Calculated properties

With r²SCAN+D3(BJ), we obtain for orthorhombic ScHSSe (Cmc21) a theoretical smallest direct gap of 1.823 eV.

Calculations on BaCu2Se2 (Pnma) with hybrid DFT (HSE06) yield a theoretical smallest direct gap of 1.731 eV. Experiment gives BaCu2Se2 (Pnma) an optical gap of 1.8 eV (roughly, at room temperature, by optical transmission and diffuse reflectance, on a polycrystal).